Simulation summary

Al₂RhZn in Cmme; r2SCAN; calculated band gap: 0.00 eV
F₄₈N₈O₁₅P₈Pd in Pm; HSE06+D3; calculated band gap: 2.67 eV
O₆SiSr₂Zr in Fm3̄m; HSE06; calculated band gap: 5.43 eV
Ni₂₄OsRu₃Zn₄ in Cmmm; r2SCAN; calculated band gap: 0.00 eV
GeSSe in P2₁/c; DD-r²SCANH with spin-orbit coupling; calculated band gap: 3.10 eV
Ba₂BiNbO₆ in R3̄; HSE06; calculated band gap: 3.15 eV [lab value: Ba2BiNbO6 (double perovskite, R-3): band gap = 2.8 eV (film, 300 K, UV-vis-NIR absorption)]
SeTe₂ in P3̄m1; r²SCAN+rVV10; calculated band gap: 0.00 eV
IrNb in P4/mmm; PBEsol; calculated band gap: 0.00 eV [lab value: IrNb (phase not stated): band gap = 0 eV (a metal, no gap)]